Simulation summary

alpha-ZrSi (001), 10.6 Å slab by DFT-LDA (remark: doubtful: it includes the strain energy of another functional's geometry) → surface energy 2.62 J/m2
ordered InSe0.5S0.5 in P-3m1, No. 164, free-standing 2D crystal, 1 layer thick by PBE+D3(BJ) (remark: doubtful) → ionization potential 6.30 eV
In3PAs2 in P3m1, (11-20) surface, 8.5 Å film by GGA-PBE (remark: doubtful: it includes the strain energy of another functional's geometry) → surface energy 0.48 J/m2
Zr2TiPtSi4 in Pm, No. 6, at a (001) biaxial strain of -2%, indices referred to the ordered structure's axes by PBEsol+SOC (remark: doubtful: the average over energy may be far from the value at the Fermi level itself, and can even change the other way) → density of states within about 0.4 eV of the Fermi level 0.537 states/eV per atom
L12 Fe3Ni (111), 8.1 Å slab by revPBE (remark: doubtful: it includes the strain energy of another functional's geometry) → surface energy 1.88 J/m2
YInSSe2 in R3m, No. 160, free-standing 2D crystal, 1 layer thick by HSE06@PBE (remark: doubtful) → electron affinity 5.11 eV
β-FeB in Pnma, No. 62 by GGA-PBE → volume 8.0 Å³/atom [lab value: volume 8.23 Å³/atom (300 K, diffraction)]
ordered Hf0.5Zr0.5N (100) in Pmmn, No. 59, 9.4 Å slab by GGA-PBE → work function 3.75 eV
CdCl2-type CoCl2 by r2SCAN+rVV10 → lattice constant a 3.518 Å, lattice constant c 17.09 Å, density 3.530 g/cm³, mean distance to the nearest neighbour 2.426 Å, mean spacing of the layers 5.697 Å [lab value: a = 3.56, c = 17.44 Å (C19), density 3.356 g/cm³ (CdCl2 type)]
AgCuO in P4322 by PET-MAD-S 1.6 (machine-learned potential) → volume 15.4 Å³/atom
CuPt-ordered In0.5Ga0.5As, Sn_Ga, 1 out of 7 by r2SCAN+D3(BJ) → substitution energy 1.20 eV
CoFe (001) in P2/c, No. 13, 8.0 Å slab by GGA-PBEsol → magnetic moment 2.21 μB/atom
HfTiSi4 in Amm2, (010) surface, 3.6 Å film by GGA-PBEsol → theoretical band gap 0.00 eV
WB in C2/c, neutral W vacancy, 32-atom cell by GGA-PBE → density of states within about 0.4 eV of the Fermi level 0.334 states/eV per atom
MoPt2-type VPt2 by GGA-PBE → volume 14.7 Å³/atom [lab value: volume 14.39 Å³/atom (diffraction)]
Pb2Mg3As2O2 in I4/mmm, No. 139, Mg_i^{0}, 36-atom host supercell, chemical potentials taken from the elemental phases by r2SCAN+rVV10 (remark: doubtful: it includes the strain energy of another functional's geometry) → formation energy 1.95 eV
FeMoSi2 in P2_1, No. 4 by GGA-PBEsol → formation energy -0.43 eV/atom
HfTaTe4, sheet by GGA-PBEsol → density of states within about 0.4 eV of the Fermi level 0.479 states/eV per atom
AgCuAl3 in P3m1, (11-20) surface, 8.4 Å film by GGA-PBEsol → surface energy 0.96 J/m2
HfWCo (110) in Fmmm, No. 69, 4.3 Å slab by GGA-PBEsol → surface energy 2.59 J/m2
Cd4SSe3 in Cm, Bi substituting for Se (site 1 of 3), 1 in 12 by GGA-PBE (remark: doubtful: the moment doesn't fit the electron count, so bands are partly filled on this k-mesh) → net spin moment of the cell 0.590 μB, largest spin moment on one atom 0.171 μB
CaMgS2 (10-10) in R-3m, No. 166, 6.7 Å slab by HSEsol → electron affinity 3.03 eV
C54 TiSi2 in Fddd, (010) surface, 6.2 Å film by GGA-PBE → work function 4.68 eV [lab value: TiSi2 (Fddd): work function 4.53 eV (photoemission in ultrahigh vacuum)]
4H-SiC (10-10) in P6_3mc, No. 186, H-terminated 10.7 Å slab by DFT-LDA → electron affinity 2.64 eV